Computed values

PBE+D3(BJ) gives Ga$_{3}$InTe$_{4}$ (P3m1) an average volume per atom of 31 Å³/atom.
rVV10 gives SnTiBa$_{2}$O$_{6}$ (Fm-3m) (pressurized to 6 GPa) an average volume per atom of 13 Å³/atom.
PET-OMat-S (machine-learned potential) gives CsCl-type FeTi (+3.6% biaxial strain parallel to (001)) an average volume per atom of 14 Å³/atom. In the lab, unstrained FeTi (Pm-3m) shows a volume of 13.18 Å³/atom (diffraction).
MACE-MPA-0 (machine-learned potential) predicts that Sn$_{2}$CoCr (P2/m) has an average volume per atom of 18 Å³/atom.